[DFT-PBE] AlHf3N (Cmcm), +2.25% biaxial strain in the (001) plane: a-axis length = 3.392 Å, b-axis length = 11.64 Å, c = 8.751 Å, mass density = 11.08 g/cc, mean nearest-neighbor separation = 2.387 Å, min. N–1NN distance = 2.251 Å [expt.: unstrained AlHf3N (phase not stated): density 11.2 g/cm³ (ceramic)]
[DFT-PBE] HfS2 (P42/nmc): a-axis length = 4.374 Å, c = 6.412 Å, mass density = 6.569 g/cc, mean nearest-neighbor separation = 2.528 Å, smallest separation between any hafnium atom and another atom = 2.528 Å [expt.: HfS2 (hexagonal, P-3m1): density 6.03 g/cm³ (theoretical density)]
[DFT-PBE] tetragonal potassium hexabromostannate (P4/mnc), +1.2% biaxial strain in the (001) plane: a-axis length = 7.641 Å, c = 11.08 Å, mass density = 3.471 g/cc, mean nearest-neighbor separation = 2.842 Å, min. Sn–1NN distance = 2.653 Å, longest Sn bond length in the first coordination shell = 2.655 Å [expt.: unstrained K2SnBr6 (phase not stated): density 3.783 g/cm³]
[PBE+U] F7HfV (P21): a-axis length = 5.461 Å, b-axis length = 5.312 Å, c = 9.194 Å, conventional unit cell angle β = 97.60 degrees
[PBE+D3(BJ)] HfSnS4 (P-3m1), +0.5% uniaxial strain along [11-20]: a-axis length = 3.638 Å, c = 11.58 Å, mass density = 5.306 g/cc, mean nearest-neighbor separation = 2.559 Å, min. S–1NN distance = 2.546 Å, longest S bond length in the first coordination shell = 2.578 Å
[PBE+U] F6MnNaNi (C2/c): a-axis length = 5.243 Å, b-axis length = 9.180 Å, c = 9.082 Å, conventional unit cell angle β = 91.00 degrees
[DFT-PBE] cubic sodium selenoantimonate: a-axis length = 7.554 Å, mass density = 3.903 g/cc, mean nearest-neighbor separation = 2.738 Å, min. Sb–1NN distance = 2.520 Å, longest Sb bond length in the first coordination shell = 2.520 Å [expt.: a = 7.501 Å (diffraction)]
[DFT-PBEsol] CoGe4Ni2Ru (Pm): a-axis length = 8.217 Å, b-axis length = 3.175 Å, c = 8.254 Å, mass density = 8.803 g/cc, mean nearest-neighbor separation = 2.353 Å, conventional unit cell angle β = 95.76 degrees
[DFT-PBE] BFe3Ti3 (Fd-3m): a-axis length = 11.35 Å
[DFT (LDA)] cesium hexafluoroantimonate (R-3): a-axis length = 7.568 Å, c = 7.738 Å, mass density = 4.785 g/cc, mean nearest-neighbor separation = 2.032 Å [expt.: a = 7.904, c = 8.261 Å (diffraction)]
[DFT-PBE] CuFeRe2 (Pmm2), -3.6% uniaxial strain along [001]: a-axis length = 2.730 Å, b-axis length = 4.291 Å, c = 4.514 Å, mass density = 15.44 g/cc, mean nearest-neighbor separation = 2.623 Å, min. Cu–1NN distance = 2.620 Å
[DFT-PBEsol] CdCl4Zn (I-4): a-axis length = 5.616 Å, c = 10.55 Å, mass density = 3.191 g/cc, mean nearest-neighbor separation = 2.299 Å, min. Zn–1NN distance = 2.264 Å, longest Zn bond length in the first coordination shell = 2.264 Å
[DFT-PBEsol] tungsten mononitride (P63mc): a-axis length = 2.889 Å, c = 6.416 Å, mass density = 14.17 g/cc, mean nearest-neighbor separation = 1.991 Å [expt.: WN (hexagonal, P-6m2): density 15940 kg/m³]
[DFT-PBEsol] HfO8Zr3 (P-4m2): a-axis length = 3.580 Å, c = 10.34 Å, mass density = 7.270 g/cc, mean nearest-neighbor separation = 2.072 Å
[DFT (LDA)] CdZnSe2 (R3m), +1% biaxial strain in the (0001) plane: a-axis length = 4.130 Å, c = 20.09 Å, mass density = 5.637 g/cc, mean nearest-neighbor separation = 2.472 Å, min. Cd–1NN distance = 2.580 Å, longest Cd bond length in the first coordination shell = 2.602 Å
[PBE+D3(BJ)] O2SnZn (Pm), at 2 GPa: a-axis length = 4.716 Å, b-axis length = 3.323 Å, c = 11.00 Å, mass density = 6.258 g/cc, mean nearest-neighbor separation = 2.066 Å, min. Zn–1NN distance = 2.001 Å